First-principles data

Ba3Bi2S7 (I4/mmm) / MACE-MPA-0 (machine-learned potential) / elastic constant C44 10.09 GPa / Poisson's ratio (Voigt–Reuss–Hill average) 0.315 / longitudinal sound speed in the polycrystalline material 3.446 km s⁻¹ / polycrystalline transverse sound velocity 1.790 km s⁻¹ / Debye temperature from elastic constants 191.1 K
CsAs4N3O6 (P6/mmm) / HSE06+D3(BJ) / electron effective mass 0.42 mₑ
Mg2SnSiAs4 (I-42m) / r²SCAN / enthalpy of formation -0.38 eV/atom
ordered Hg0.2Mg0.8Te (R3m, rhombohedral) / GGA-PBEsol / enthalpy of formation -0.68 eV/atom
Co2PdSi2 (P3m1, trigonal), on the lattice of Co2NiSi2 / BEEF-vdW / electronic DOS in a window of about ±0.2 eV centered on the Fermi energy 0.670 states/eV per atom / spin polarization near the Fermi level -39.09 % / maximum site-projected spin moment 1.700 μB
Cs2SCl4Br2 (I4/mmm) / GGA-PBEsol / elastic constant C13 8.26 GPa / elastic constant C33 16.12 GPa / elastic constant C44 7.70 GPa / Poisson's ratio (Voigt–Reuss–Hill average) 0.261 / longitudinal sound speed in the polycrystalline material 2.386 km s⁻¹ / polycrystalline transverse sound velocity 1.357 km s⁻¹
Na2LaInSe4 (P2/m) / PET-MAD-S 1.6 (machine-learned potential) / cell volume per atom 26.3 A^3/atom
TiNiZn5 (P4/mmm, tetragonal), +2.4% biaxial strain in the (001) plane, other dimensions held / GGA-PBEsol / electronic DOS in a window of about ±0.2 eV centered on the Fermi energy 0.464 states/eV per atom / mean in-plane stress (negative in compression) 4.978 GPa
Nb2SiC (P63/mmc) / GGA-PBEsol / cell volume per atom 13.6 A^3/atom
ordered Zr0.5Ti0.5O2 (P-421m, tetragonal), +1% uniaxial strain along [001] / GW (G0W0 from r2SCAN) / calculated lowest direct band-gap energy E_dir 3.963 eV [measured: unstrained Zr0.5Ti0.5O2 (alloy, Pbcn): band gap 3.65 eV (diffuse reflectance at room temperature)]
Hf5Fe4Ga (P4/mmm, tetragonal) / HSE06 / electronic DOS in a window of about ±0.2 eV centered on the Fermi energy 0.283 states/eV per atom / maximum site-projected spin moment 1.677 μB
YCrPt6 (P4/mmm, tetragonal) / LDA / magnetic moment 0.29 μ_B/atom
C6H20Cl2N2O10 (C2/c, monoclinic), at 1.5 GPa / HSE06+D3(BJ) / calculated energy gap 7.81 eV
Heusler NbCo2Al (Fm-3m) / vdW-DF2 / magnetic moment 0.50 μ_B/atom [measured: saturation moment per atom 0.338 μB (L2_1)]
MnFe3 (Pmma), +1.5% uniaxial strain along [100] / HSE06 / electronic DOS in a window of about ±0.2 eV centered on the Fermi energy 0.360 states/eV per atom / spin polarization near the Fermi level -46.59 % / maximum site-projected spin moment 3.584 μB
VFeAs2 (Pmc21, orthorhombic), spins up-up-down-down / WC / electronic DOS in a window of about ±0.4 eV centered on the Fermi energy 0.873 states/eV per atom / maximum site-projected spin moment 1.157 μB / relative energy ΔE (FM start = 0) 20.53 meV per Fe atom
W2B3 (Cmcm, orthorhombic) / SCAN+rVV10 / electronic DOS in a window of about ±0.2 eV centered on the Fermi energy 0.359 states/eV per atom
Ba4Ta2O9 (P63/m, hexagonal), +2.4% uniaxial strain along [1-100], other dimensions held / PET-MAD-S 1.6 (machine-learned potential) / E(ε) − E(0) 4.350 meV/atom / σ (uniaxial, tension positive) 3.219 GPa
Hf2VS6 (R-3, rhombohedral), at 3 GPa / r2SCAN+D3(BJ) / shortest Hf–neighbor distance in the first coordination shell 2.500 Å / longest center-to-vertex distance in the Hf coordination polyhedron 2.502 Å
Ag3TiF7 (R3m, rhombohedral) / revTPSS (remark: doubtful) / m_h* (harmonic average over directions) 3.332 mₑ
K2Pb2AsP (R3m) / r²SCAN / cell volume per atom 32.6 A^3/atom
ordered Cu2ZnSn0.5Ge0.5Se4 (C2, monoclinic), at 1.5 GPa / GGA-PBEsol / cell volume per atom 21.6 A^3/atom
ordered GaTe0.5Se0.5 (P3m1, trigonal) / PET-OMat-S+D3(BJ) (machine-learned potential) / lowest zone-centre optic mode frequency (negative when imaginary) 20.02 cm⁻¹
Na2BeSnP2 (P3m1, trigonal) / GGA-PBEsol / static dielectric constant ε_0 14.4
In5BAs4Sb2 (P3m1) / GGA-PBEsol / cell volume per atom 27.9 A^3/atom
LaMnPtGe2 (I-4m2, tetragonal), -3% biaxial strain in the (001) plane / LDA / cell volume per atom 17.4 A^3/atom
CdAuF5 (P-1, triclinic), -2.25% biaxial strain in the (001) plane / CAM-B3LYP / calculated lowest direct band-gap energy E_dir 7.884 eV
PbHgSe2 (P4/mmm, tetragonal) / optB86b-vdW / electronic DOS in a window of about ±0.2 eV centered on the Fermi energy 0.360 states/eV per atom
CdMnTe2 (Cm, monoclinic) / GGA-PBEsol / enthalpy of formation -0.14 eV/atom
ZnAc2O4 (I4/mmm, tetragonal), -0.5% biaxial strain in the (001) plane / HSE06 / calculated energy gap 2.31 eV
ZrB12 (Fm-3m, cubic), +2.4% biaxial strain in the (111) plane / GGA-PBEsol / calculated energy gap 0.00 eV [measured: unstrained ZrB12 (Fm-3m): band gap 0 eV (a metal, no gap)]
HfTi2Te6 (P-31m), +2.4% biaxial strain in the (0001) plane / r2SCAN+D3(BJ) / E(ε) − E(0) 9.648 meV/atom / mean in-plane stress (negative in compression) 2.263 GPa